{"compound": "orthorhombic strontium titanate (SrTiO3)", "space_group": "Amm2", "lab value": "SrTiO3 (Pm-3m): density 5.1 g/cm³", "method": "PBEsol", "a-axis length [Å]": 3.893, "length of lattice vector b [Å]": 5.513, "c [Å]": 5.517, "crystallographic density Dx [g cm⁻³]": 5.145, "average nearest-neighbor distance ⟨dNN⟩ [Å]": 2.073, "shortest distance between titanium and a neighbouring atom [Å]": 1.906}
{"compound": "rhombohedral ZnHgAsBr", "space_group": "R3m", "method": "PBEsol", "crystallographic density Dx [g cm⁻³]": 6.519, "average nearest-neighbor distance ⟨dNN⟩ [Å]": 2.526, "a-axis length [Å]": 4.167, "c [Å]": 21.38, "mean bond length between the Zn site and its 3 nearest neighbours [Å]": 2.418}
{"compound": "tetragonal Sr2ZrPbO6", "space_group": "P4/mmm", "method": "r2SCAN", "remark": "doubtful", "hole effective mass (harmonic mean over directions) [m₀]": 0.574}
{"compound": "fcc nickel", "lab value": "volume 10.94 Å³/atom (293 K, diffraction)", "method": "PBE", "cell volume per atom [Å3/atom]": 10.9}